{"formula": "K2SiS4", "sg": "C2", "xc": "DFT-r2SCAN", "volume [Å³/atom]": 27.8}
{"formula": "LaPaO4", "sg": "I41/amd", "xc": "DFT-r2SCAN", "volume [Å³/atom]": 14.0}
{"formula": "Ga2Te3", "sg": "I-42d", "xc": "r²SCAN+rVV10", "volume [Å³/atom]": 30.9}
{"formula": "Ti2NbHgB4", "sg": "#187", "xc": "DFT-r2SCAN", "volume [Å³/atom]": 11.4}
{"formula": "Zr3Pd3Sb4", "sg": "#220", "xc": "DFT-r2SCAN", "volume [Å³/atom]": 20.9}
{"formula": "Hf3TiO8", "sg": "#121", "xc": "DFT-r2SCAN", "volume [Å³/atom]": 10.9}
{"formula": "Ba4CaSb3O12", "sg": "#229", "xc": "DFT-r2SCAN", "volume [Å³/atom]": 14.8}
{"formula": "Mn2NH", "sg": "#166", "xc": "DFT-r2SCAN", "volume [Å³/atom]": 8.7}
{"formula": "BaRe2Os2B4", "sg": "P-4", "xc": "DFT-r2SCAN", "volume [Å³/atom]": 13.4}
{"formula": "ScZr3CN3", "sg": "#221", "xc": "DFT-r2SCAN", "volume [Å³/atom]": 12.2}
{"formula": "CaCrP2O7", "sg": "#14", "experimental value": "CaCrP2O7 (P-1): volume 11.85 Å³/atom (diffraction)", "xc": "r²SCAN+U", "volume [Å³/atom]": 12.6}
{"formula": "wurtz-stannite Li2CdSnS4", "case": "without spin polarization", "experimental value": "Li2CdSnS4 (Pmn21): volume 22.48 Å³/atom (296 K, diffraction)", "xc": "r²SCAN+rVV10", "volume [Å³/atom]": 22.4}